When In3NAs2 (I-4m2, tetragonal) is calculated with DFT-PBE, the average volume per atom is 24.2 Å³/atom. When YGa2 (P6/mmm, hexagonal) is calculated with DFT-PBEsol, the elastic stiffness c13 is 46.00 GPa, the elastic stiffness c44 is 62.96 GPa, the temperature of fusion (T_fus) is 1559 K, the νH is 0.208, the vL (polycrystal) is 5.062 km/s and the aggregate shear-wave velocity VS is 3.072 km/s. Experimentally, it has a melting point of 1623 K (congruent melting). When gallium-I is calculated with DFT-PBE, the average volume per atom is 20.5 Å³/atom. When it is measured, the volume is 19.59 Å³/atom (diffraction). We ran DFT-PBEsol on Pb3Zr2TiO9 (Pm, monoclinic) (+1.6% biaxial strain in the (010) plane) and found that its E(ε) − E(0) is 4.164 meV per atom and its mean in-plane normal stress in the tension-positive convention is 2.929 GPa.